DFT results

| Formula | Symmetry | Case | Method | Remark | Computed band gap Eg [eV] | experimental value |
|---|---|---|---|---|---|---|
| MoSn2Te6 | R-3 | - | rev-vdW-DF2 | - | 0.0 | - |
| Ga2InP3 | P3m1 | - | HSE06@PBE | - | 1.8 | - |
| O8Si3Ti | C2 | - | DFT-PBE | - | 4.4 | - |
| STeW | - | two-dimensional structure, biaxial in-plane strain ε = -1% | DFT (r2SCAN) | - | 1.5 | - |
| ordered In0.375Al0.625As | P3m1 | - | HSE06@PBE | - | 1.3 | - |
| ordered Ga2Se0.5S2.5 | - | two-dimensional structure, using the Sc4SeS5 cell parameters | DFT-PBE | - | 2.1 | - |
| O2Sn | P3121 | - | PBE+D3(BJ) | - | 1.9 | O2Sn (phase not stated): band gap 3.5 eV (approximate value, undoped n-type) |
| InOF | Fddd | +1.5% biaxial strain in the (010) plane | GLLB-SC | - | 3.1 | - |
| SiSnW | Cmcm | using the WGeSi cell parameters | DFT (LDA) | - | 0.0 | - |
| Na3Nb2O9Ta | P-3m1 | biaxial ε∥ = +1%, (0001) plane | DFT-PBE | - | 1.8 | - |
| ordered YTa0.5Nb0.5O4 | Pnc2 | - | HSE06@PBE | - | 5.0 | - |
| Al4PAsSb2 | Cm | - | HSE06@PBE | - | 1.1 | - |
| PtIr7Ge7Si | Cm | - | DFT (LDA) | - | 0.0 | - |
| pyrite-type Se2Zn | Pa-3 | - | rSCAN | - | 1.1 | - |
| InN7Sc4Y2 | I4mm | under +2.25% shear between [100] and [001] | vdW-DF2 | - | 0.3 | - |
| ordered Mg0.25Zn0.75O | P3m1 | uniaxial strain ∥ [0001]: -1% | DFT (r2SCAN) | - | 1.7 | Mg0.25Zn0.75O (alloy, wurtzite, P63mc): band gap 3.8 eV (film, 300 K, optical absorption) |
| Ga3AlO6 | Cm | -0.8% biaxial strain in the (100) plane | DFT-PBE | - | 2.5 | Al0.5Ga1.5O3 (alloy, monoclinic beta, C2/m): band gap 5.15 eV (film, XPS energy loss onset) |
| RbScCuN2 | P-4m2 | +3.6% shear strain between [100] and [001] | PW91 | - | 0.0 | - |
| ordered PbZr0.5Ti0.5O3 | Amm2 | uniaxial strain ∥ [100]: +2% | MS2 | - | 2.3 | - |
| WMoS3Se | P3m1 | +2.4% biaxial strain in the (0001) plane | HSE06@PBE | - | 1.1 | - |
| CCr2Fe2 | P4/mmm | - | DFT-PBEsol | doubtful | 0.0 | - |
| AlB4N5 | Cm | under an applied pressure of 8 GPa | HSE06@PBE | - | 3.3 | - |
| Ba2O6SnZr | Fm-3m | - | DFT-PBE | - | 3.7 | BaZr0.5Sn0.5O3 (alloy, Pm-3m): band gap 4.2 eV (UV-vis diffuse reflectance at room temperature) |
| GaSe | - | two-dimensional structure, biaxial in-plane strain ε = +1% | hybrid DFT (HSE06) | - | 2.8 | - |